Simulation summary

rev-vdW-DF2 run on cubic SrF2 (Fm-3m) finished: mean atomic volume = 16.3 Å^3/atom [measured: volume 16.26 Å³/atom (diffraction)]
vdW-DF2 run on 3R-CuGaO₂ finished: mean atomic volume = 12.1 Å^3/atom [measured: volume 11.32 Å³/atom (diffraction)]
HSE06+D3 run on YNiC₂ (Amm2, #38) finished: mean atomic volume = 11.6 Å^3/atom
LAK run on CrC₆O₆ (Pnma, #62) finished: mean atomic volume = 14.3 Å^3/atom [measured: volume 14.88 Å³/atom (11 K, diffraction)]
r²SCANh run on Ca₄PrO(BO₃)₃ (Cm, #8) finished: mean atomic volume = 12.8 Å^3/atom [measured: volume 13.05 Å³/atom (296 K, diffraction)]
BEEF-vdW run on D024 HfPd3 (P63/mmc) finished: mean atomic volume = 16.4 Å^3/atom [measured: volume 15.57 Å³/atom (diffraction)]
r²SCANh run on hexagonal VSi₂ finished: mean atomic volume = 12.4 Å^3/atom [measured: volume 12.82 Å³/atom (diffraction)]
HSE06+D3 run on ε-FeSi (P2₁3, #198) finished: mean atomic volume = 10.8 Å^3/atom